compound, space group, system, lab value, method, volume [Å³/atom]
NbSi2C3, No. 119, [001] axis strained uniaxially by -2%, -, GGA-PBEsol, 11.5
PbF2, No. 225, -3% biaxial strain parallel to (111), unstrained PbF2 (Fm-3m): volume = 18.02 Å³/atom (diffraction), LAK, 17.3